DFT results

At the PBEsol+D3(BJ) level, AlBPSb in P3m1 shows a volume per atom of 19.0 Å^3/atom.
According to r2SCAN+SOC, half-Heusler TiPtGe has a volume per atom of 17.5 Å^3/atom.
According to DFT (PBE), Pb2TeS in P4/mmm has a volume per atom of 31.9 Å^3/atom.
According to PET-OMAD-S (machine-learned potential), B2AlP2Sb in I-4m2 has a volume per atom of 16.3 Å^3/atom.
At the DFT (PBEsol) level, cadmium difluoride (CdF$_{2}$) in P4$_{2}$/mnm shows a volume per atom of 15.2 Å^3/atom. In the lab, CdF2 (Fm-3m) shows a volume of 13.03 Å³/atom (diffraction).
At the PET-MAD-S 1.6 (machine-learned potential) level, sodium lithium cobalt oxide (NaLiCo$_{2}$O$_{4}$) in R-3m (2 + 2 superlattice) shows a volume per atom of 8.6 Å^3/atom.
According to optB88-vdW, bcc elemental lithium (-3% biaxial strain in the (001) plane) has a volume per atom of 20.0 Å^3/atom. In experiments on unstrained Li (Im-3m), the volume is 21.61 Å³/atom (293 K, diffraction).
According to EAM (force field), gamma-TiCu in P4/nmm (at 1.5 GPa) has a volume per atom of 14.6 Å^3/atom. As measured, TiCu (P4/nmm) at ambient pressure has a volume of 14.22 Å³/atom (diffraction).
At the DFT (PBE) level, fluorite-type lanthanum dihydride (-0.5% biaxial strain in the (001) plane) shows a volume per atom of 15.1 Å^3/atom. In the lab, unstrained LaH2 (Fm-3m) shows a volume of 15.17 Å³/atom (diffraction).
At the PBE+U level, delafossite AgInO2 in R-3m shows a volume per atom of 15.5 Å^3/atom. In the lab, it shows a volume of 14.63 Å³/atom (diffraction).
At the DFT-LDA level, scheelite zirconium orthogermanate shows a volume per atom of 10.1 Å^3/atom. Experimentally, ZrGeO4 (I41/a) has a volume of 10.41 Å³/atom (diffraction).
According to r2SCAN meta-GGA, rhombohedral perovskite lanthanum aluminium oxide (at 9 GPa) has a volume per atom of 10.4 Å^3/atom. In experiments on LaAlO3 (R-3c) at ambient pressure, the volume is 10.85 Å³/atom (diffraction).
According to PET-OMAD-S (machine-learned potential), CaF2-type PtGa$_{2}$ (-1% biaxial strain in the (110) plane) has a volume per atom of 17.1 Å^3/atom. In the lab, unstrained PtGa2 (Fm-3m) shows a volume of 17.21 Å³/atom (diffraction).
At the PET-MAD-S 1.6 (machine-learned potential) level, tin silicide (SnSi$_{2}$) in I-4m2 shows a volume per atom of 24.7 Å^3/atom.
At the DFT (PBEsol) level, rock-salt caesium iodide shows a volume per atom of 55.9 Å^3/atom. In experiments on CsI (Pm-3m), the volume is 47.62 Å³/atom (diffraction).
According to PET-OMat-S (machine-learned potential), Ca$_{2}$PI in R-3m has a volume per atom of 30.0 Å^3/atom. Experimentally, it has a volume of 29.75 Å³/atom (diffraction).
At the PET-OMat-S (machine-learned potential) level, TiAgMoAl$_{5}$ intermetallic in P4/mmm shows a volume per atom of 15.8 Å^3/atom.
At the DFT (PBE) level, W$_{3}$Ni intermetallic in Pm-3m shows a volume per atom of 14.9 Å^3/atom.
According to vdW-DF-cx, Ti2HfCN2 in I4/mmm has a volume per atom of 10.5 Å^3/atom.
At the DFT (PBEsol) level, AlBP$_{2}$ in P3m1 shows a volume per atom of 15.8 Å^3/atom.
According to DFT (PBEsol), dhcp lanthanum metal has a volume per atom of 34.4 Å^3/atom. When it is measured, the volume is 37.42 Å³/atom (diffraction).
According to r2SCAN meta-GGA, Ta$_{3}$Ag intermetallic in Pm-3m has a volume per atom of 17.7 Å^3/atom.
According to PET-OMAD-S (machine-learned potential), Al2PSb in R3m has a volume per atom of 24.5 Å^3/atom.
At the PET-MAD-S 1.6 (machine-learned potential) level, HfSiC$_{2}$ in P-4m2 shows a volume per atom of 12.9 Å^3/atom.
At the r2SCAN meta-GGA level, tantalum molybdenum nitride (TaMoN$_{2}$) in Pmm2 shows a volume per atom of 10.4 Å^3/atom.
At the TPSS level, rock-salt cadmium(II) selenide shows a volume per atom of 23.4 Å^3/atom. As measured, CdSe (P63mc) has a volume of 28.05 Å³/atom (diffraction).
At the PET-MAD-S 1.6 (machine-learned potential) level, CaBe2P2 in P-3m1 shows a volume per atom of 16.1 Å^3/atom.
At the DFT (PBEsol) level, lanthanum hexaboride (LaB$_{6}$) in Pm-3m (+2% uniaxial strain along [001]) shows a volume per atom of 10.2 Å^3/atom. Experiment gives unstrained LaB6 (Pm-3m) a volume of 10.26 Å³/atom (diffraction).
At the PET-MAD-S 1.6 (machine-learned potential) level, rutile zinc(II) fluoride in P4$_{2}$/mnm (at 3 GPa) shows a volume per atom of 11.2 Å^3/atom. As measured, ZnF2 (P42/mnm) at ambient pressure has a volume of 11.55 Å³/atom (diffraction).
According to MACE-MPA-0 (machine-learned potential), ScGaN2 in P3m1 (+1% biaxial strain in the (0001) plane) has a volume per atom of 13.2 Å^3/atom.
At the r2SCAN meta-GGA level, rock-salt lanthanum monotelluride shows a volume per atom of 34.2 Å^3/atom. Experiment gives it a volume of 32.91 Å³/atom (diffraction).
At the DFT (PBEsol) level, rock-salt tantalum(IV) carbide in Fm-3m (at 16 GPa) shows a volume per atom of 10.5 Å^3/atom. In the lab, TaC (Fm-3m) at ambient pressure shows a volume of 11.04 Å³/atom (diffraction).